DFT results

We ran DFT-PBEsol on Zn2STe (P-4m2) (remark: without LO-TO splitting) and found that its highest optical phonon frequency at Γ is 266 1/cm.

We ran DFT-PBE on KCaWNbO6 (F-43m) and found that its ΔEf is -2.5 eV/atom.

We ran DFT-PBE on Zr2SnPtS8 (zirconium tin platinum sulfide) (C2/m) (+2.4% (100) biaxial strain) (remark: doubtful) and found that its direction-averaged hole mass mh (harmonic mean) is 0.943 m₀.

When TiCl2 (titanium chloride) (P-3m1) is calculated with optB88-vdW (remark: doubtful), the total magnetic moment per atom is 0.1 Bohr magnetons per atom.

When orthorhombic tridymite (SiO2) (C2221) (+1.5% uniaxial deformation along [100]) is calculated with PBE+D3(BJ), the ΔE vs. the undeformed cell is 0.233 meV per atom and the tension-positive uniaxial stress is 0.831 GPa.

We ran DFT-PBE on SrZrCo4As4 (strontium zirconium cobalt arsenide) (C2/m) (non-spin-polarized) and found that its density of states N(E) averaged over approximately EF ± 0.2 eV is 1.173 states/eV per atom.

We ran DFT-PBEsol on CdMg3S3Te (P3m1) (+2% biaxial strain in the (0001) plane) and found that its CBM effective mass is 0.20 m₀.

When wurtzite HgSe is calculated with PET-MAD-S 1.6 (machine-learned potential) (remark: without LO-TO splitting), the highest optical phonon frequency at Γ is 178 1/cm. As measured, HgSe (F-43m) has a highest zone-centre phonon of 132 cm⁻¹ (far-infrared reflectivity).

We ran r²SCAN+rVV10 on Mo4SSe7 (Cm) and found that its V/N is 20 Å³/atom.

We ran DFT-r2SCAN on Ga2AlNAs2 (I-4m2) and found that its direction-averaged hole mass mh (harmonic mean) is 0.154 m₀.

We ran DFT-PBE on the Ni-W compound NiW3 (Fm-3m) and found that its ΔEf is 0.3 eV/atom.

When LaScTa2O8 (lanthanum scandium tantalum oxide) (Cm) (+1% (001) biaxial strain) is calculated with DFT-PBEsol, the lattice constant a is 15.10 angstrom, the lattice parameter b is 3.935 angstrom, the lattice parameter c is 5.466 angstrom, the ρ_calc is 6.910 g/cm³, the avg. NN distance rNN is 1.986 angstrom and the shortest La–X distance (X in the first shell) is 2.404 angstrom.

We ran DFT (LDA) on SbFeO2F2 (C2/c) (+1% (100) biaxial strain) and found that its highest spin magnetic moment among all atomic sites is 4.113 Bohr magnetons.

We ran MACE-MPA-0 (machine-learned potential) on Al4PAs3 (Amm2) and found that its V/N is 23 Å³/atom.

We ran revPBE on In2GeSiO7 (Cm) and found that its CBM effective mass is 0.30 m₀.

We ran SevenNet-l3i5 (machine-learned potential) on Sc2GaAlO6 (scandium gallium aluminum oxide) (P-6m2) and found that its elastic tensor component C44 is 112.6 GPa, its isotropic Poisson ratio (VRH) is 0.301, its polycrystalline longitudinal sound velocity is 8.376 km/s, its transverse wave speed cT in a polycrystalline solid is 4.473 km/s and its θD from the mean sound velocity is 669.5 K.

When YInN2 (P3m1) is calculated with DFT-PBE (remark: without LO-TO splitting), the highest optical phonon frequency at Γ is 515 1/cm.

We ran MACE-MPA-0 (machine-learned potential) on BaSrZr2O6 (barium strontium zirconium oxide) (Amm2) and found that its lowest zone-centre optic mode frequency (negative when imaginary) is 66.13 1/cm.

We ran DFT-PBE on KBiHf2S6 (potassium bismuth hafnium sulfide) (P4/mmm) and found that its V/N is 25 Å³/atom.

When CaCo2Ga3 (Cmcm) is calculated with DFT-PBE, the highest spin magnetic moment among all atomic sites is 0.000 Bohr magnetons.

When Mg5ZnO6 (magnesium zinc oxide) (P-3m1) is calculated with DFT (LDA), the direction-averaged hole mass mh (harmonic mean) is 1.672 m₀.

We ran DFT-PBE on a sheet of CrSe2 (chromium selenide) (in-plane uniaxial ε = +4%, ⊥ shortest lattice translation, other dimensions kept constant) and found that its total magnetic moment per atom is 0.7 Bohr magnetons per atom.

When TeSe2 (P43212) is calculated with revTPSS, the calculated band-gap energy is 0.6 eV.

We ran DFT-PBE on rocksalt TiC (Fm-3m) and found that its density of states N(E) averaged over approximately EF ± 0.2 eV is 0.149 states/eV per atom, its shear modulus (VRH average) is 181.9 GPa, its Young's modulus (Voigt–Reuss–Hill average) is 439.7 GPa, its elastic tensor component C11 is 520.2 GPa, its elastic tensor component C12 is 117.5 GPa and its elastic tensor component C44 is 169.9 GPa. Experiment gives TiC (Fm-3m) a shear modulus of 186 GPa (face centered cubic), a Young's modulus of 450 GPa (refractory fibre), a C11 of 513 GPa (halite, single crystal), a C12 of 113 GPa and a C44 of 177 GPa (single crystal).

When a sheet of ZrTiS2Se2 (uniaxially strained in-plane by +2%, normal to a shortest lattice vector) is calculated with DFT-PBEsol, the lattice constant a is 3.533 angstrom, the lattice parameter b is 6.289 angstrom, the avg. NN distance rNN is 2.492 angstrom, the distance between the outermost atomic planes is 3.138 angstrom, the shortest Se–X distance (X in the first shell) is 2.556 angstrom and the maximum first-shell bond length around selenium is 2.677 angstrom.

When CSi2O6 (C222) is calculated with DFT-PBEsol, the ΔEf is -2.1 eV/atom.

When BiSbSeTe2 (R3m) (pressure: 1.5 GPa) is calculated with HSE06@PBE (remark: doubtful: the gap is so narrow that the bands may be crossed or inverted), the calculated band-gap energy is 0.0 eV.

We ran DFT-PBEsol on In4GaP3Sb2 (R3m) (-3% (11-20) biaxial strain) and found that its strain perpendicular to the (11-20) plane is 2.604 %.

When MgZnO2 (P4/mmm) is calculated with HSE06@PBE, the calculated band-gap energy is 3.7 eV. Measurements on Mg0.5Zn0.5O (alloy) find a band gap of 4.5 eV (film).

When CuScO2 (copper scandium oxide) (P4/mmm) is calculated with PBE+D3(BJ), the density of states N(E) averaged over approximately EF ± 0.2 eV is 0.295 states/eV per atom and the mean magnitude of the group velocity on the Fermi surface is 5.191 10⁵ m/s.

We ran MACE-MPA-0 (machine-learned potential) on LaLuSc2O6 (P-3m1) (remark: without LO-TO splitting) and found that its highest optical phonon frequency at Γ is 660 1/cm.

We ran DFT-r2SCAN on Ba2LaNbO6 (barium lanthanum niobium oxide) (Amm2) (pressure: 7.5 GPa) and found that its V/N is 16 Å³/atom. As measured, Ba2LaNbO6 (C2/m) at ambient pressure has a volume of 16.10 Å³/atom (diffraction).